Calculated properties

Calculations on AgBS2 in I-42d with r2SCAN yield a B_0 of 99 GPa. With r2SCAN, we obtain for Sr6Si2O in No. 14 a bulk modulus divided by modulus of rigidity of 1.45, a v_l of 3.99 km s⁻¹, a transverse speed of sound of 2.39 km s⁻¹, an average sound velocity of 2.64 km s⁻¹, a Debye characteristic temperature of 249 K and a minimal lattice thermal conductivity (k_min) of 0.49 W m⁻¹ K⁻¹. With r2SCAN, we obtain for Al4ZnPt3Y2 in No. 115 a width of the hyperbolic frequency range of 0.00 eV and a mean interband ε″ (800–2500 nm) of 36. With r²SCAN shifted to the HSE06 gap, we obtain for GaCaLiP2 in No. 12 an index of refraction at 17° to the a-axis for a wavelength of 589 nm of 3.18, a refractive index along the b axis at 589 nm of 3.21 and a refractive index at 589 nm at 21° to the c axis of 3.34. Calculations on Ag2CeCaBr8 in No. 10 with r²SCAN+rVV10 shifted to the HSE06 gap yield a static refractive index n(0) of 2.29, an electronic contribution to the dielectric constant of 5.22, a n(589 nm) of 2.05, a zero-frequency electronic birefringence Δn(0) of 0.257, a refractive-index anisotropy at 589 nm of 1.275 and a direct absorption edge (α = 1 μm⁻¹) of 1.19 eV. Calculations on NiZnGe2O6 in No. 14 with r²SCAN+U yield an occupation n_3d per Zn atom of 9.9, an occupied Zn 3d band centre relative to the VBM of -4.34 eV, an occupation n_3d per Ni atom of 8.2, an occupied Ni 3d band centre relative to the VBM of -2.23 eV, an occupation n_4s per Ge atom of 0.5 and an occupied Ge 4s band centre relative to the VBM of -7.85 eV. Calculations on CeMnSe3 in P21/m with HSE06 yield a calculated electronic band gap of 0.00 eV. With r2SCAN, we obtain for NiAu2Zn in Fm-3m a closest Au–Zn contact distance of 2.67 Å and a closest Ni–Au contact distance of 2.67 Å. Calculations on CuVTi2N in No. 123 with r2SCAN yield an intensity reflection coefficient at 450 nm of 51 %, an intensity reflection coefficient at 550 nm of 56 %, an intensity reflection coefficient at 633 nm of 55 % and an intensity reflection coefficient at 650 nm of 55 %. Calculations on Al4Ru5Sc in No. 123 with r2SCAN yield a B_0 of 201 GPa. Calculations on MgRh2Zn6 in C2/m with r2SCAN yield a Fermi-level DOS projected onto Rh 4d orbitals (per eV per Rh atom) of 0.47 and a Fermi-level DOS projected onto Zn 3d orbitals (per eV per Zn atom) of 0.008. With r2SCAN, we obtain for MgZn2-type Cd2Ca a G of 27.8 GPa, a tensile modulus of 69.6 GPa, a lateral contraction ratio ν of 0.25, a density ρ of 5.89 g cm⁻³, a B of 46.6 GPa and a universal anisotropy of 0.06. Calculations on Sb2Se2S in No. 160 with r²SCAN+rVV10 yield a bulk modulus divided by modulus of rigidity of 1.68, a v_l of 3.44 km s⁻¹, a transverse speed of sound of 1.98 km s⁻¹, an average sound velocity of 2.20 km s⁻¹, a Debye characteristic temperature of 220 K and a minimal lattice thermal conductivity (k_min) of 0.47 W m⁻¹ K⁻¹. Calculations on BiMnO3 in Cc with r²SCAN+U yield a bare plasma frequency ω_pl of 1.23 eV, an rms Fermi velocity ⟨v_F²⟩^(1/2) of 3.32 ×10⁵ m/s, a ρ_0λ product of 116 ×10⁻¹⁶ Ω m², a lowest Drude plasma frequency of 1.16 eV, a maximum Drude plasma frequency of 1.30 eV and a resistivity × MFP along the best axis of 103 ×10⁻¹⁶ Ω m². With HSE06, we obtain for RbMnPuBr6 in P-31c a calculated minimum direct band gap of 3.48 eV. In experiments on HgSe (F-43m), the Debye temperature is 151 K (from elastic constants, 10 MHz pulse-echo elastic constants). With r²SCAN+rVV10, we obtain for HgSe in No. 62 a bulk modulus divided by modulus of rigidity of 3.33, a v_l of 2.04 km s⁻¹, a transverse speed of sound of 0.95 km s⁻¹, an average sound velocity of 1.07 km s⁻¹, a Debye characteristic temperature of 105 K and a minimal lattice thermal conductivity (k_min) of 0.24 W m⁻¹ K⁻¹. Calculations on NiYIO6 in No. 149 with r²SCAN shifted to the HSE06 gap yield a direct absorption edge (α = 1 μm⁻¹) of 4.35 eV, a calculated E_onset − E_g of 0.45 eV, a direct absorption edge (α = 10 μm⁻¹) of 4.53 eV, an α_dir(589 nm) of 0.00 per μm and a theoretical maximum power conversion efficiency of a 0.5 μm thick solar cell from direct absorption of 0.0 %. With r²SCAN+U+rVV10 shifted to the HSE06 gap, we obtain for CrK3Rb3Cl8 in No. 12 a direct absorption edge (α = 1 μm⁻¹) of 5.64 eV, a calculated E_onset − E_g of 2.24 eV, a direct absorption edge (α = 10 μm⁻¹) of 6.31 eV, an α_dir(589 nm) of 0.00 per μm and a theoretical maximum power conversion efficiency of a 0.5 μm thick solar cell from direct absorption of 0.2 %. Calculations on Mg2Pt3Ge in R-3m with r2SCAN yield a volume-normalized absorption cross section of a small nanosphere in water (400–700 nm) of 17 μm²/μm³ and a volume-normalized absorption cross section of a small nanosphere in water (700–1350 nm) of 3.9 μm²/μm³. Calculations on Ba2ErNpS6 in P21/c with r²SCAN+rVV10 (remark: 4f levels left out) yield an energy above hull (E_hull) of 49 meV/atom, a density ρ of 5.40 g cm⁻³, a non-4f contribution to the total magnetic moment of 0.00 μB per formula unit and a formation energy with SOC of -2.154 eV per atom. Calculations on C8H6Br2O4 in No. 14 with HSE06 yield a calculated minimum direct band gap of 2.19 eV and a calculated electronic band gap E_g with SOC included of 2.09 eV. Calculations on ZnAuF6 in P21/c with r2SCAN yield an occupation n_3d per Zn atom of 9.9, an occupied Zn 3d band centre relative to the VBM of -4.16 eV, an occupation n_5d per Au atom of 8.3, an occupied Au 5d band centre relative to the VBM of -4.73 eV, an occupation n_2p per F atom of 5.6 and an occupied F 2p band centre relative to the VBM of -3.53 eV. With r²SCAN+rVV10, we obtain for SrY6Te8 in Fm-3m a Fermi-level DOS projected onto Sr 4d orbitals (per eV per Sr atom) of 0.24, a Fermi-level DOS projected onto Y 4d orbitals (per eV per Y atom) of 0.65, a Fermi-level DOS projected onto Te 5s orbitals (per eV per Te atom) of 0.004 and a Fermi-level DOS projected onto Te 5p orbitals (per eV per Te atom) of 0.061. Calculations on IrLiNa2H6 in No. 164 with r2SCAN yield a binding energy per atom relative to free atoms (SOC included) of 2.91 eV per atom.